K2Y2S3O (Pm)
functional: PBE
remark: doubtful
conduction-band effective mass: 0.60 mₑ

Mg2ZnO3 (P3m1), ε_biax = -1.6% in the (0001) plane
functional: r²SCAN
conduction-band effective mass: 0.33 mₑ

TaSbMo2O11 (R3m)
functional: PBE
remark: doubtful
conduction-band effective mass: 1.50 mₑ

ZnSe (R3m), on the lattice of ZnS
functional: LDA
conduction-band effective mass: 0.12 mₑ
measured: unstrained ZnSe (F-43m): electron mass 0.13 m_e

ZnN4H8Br2 (C2/m)
functional: LDA
conduction-band effective mass: 0.57 mₑ

Ba3HfTi2O9 (P4/mmm)
functional: PBEsol+U
conduction-band effective mass: 0.69 mₑ

GeSiO4 (P21)
functional: PBE
conduction-band effective mass: 0.59 mₑ

Hf8O13 (R-3), ε_biax = +1.6% in the (10-10) plane
functional: PBE
remark: doubtful
conduction-band effective mass: 0.49 mₑ

Ge3Si3N8 (Pm), -3% biaxial strain in the (001) plane, other dimensions held
functional: PBE
conduction-band effective mass: 0.40 mₑ

SrH4O3 (Pmc21), +1.6% biaxial strain in the (100) plane, other dimensions held
functional: optB88-vdW
conduction-band effective mass: 0.48 mₑ

In2Al5P7 (R3m)
functional: PBEsol
conduction-band effective mass: 0.35 mₑ

Zr3HfO8 (Amm2)
functional: LDA
conduction-band effective mass: 0.74 mₑ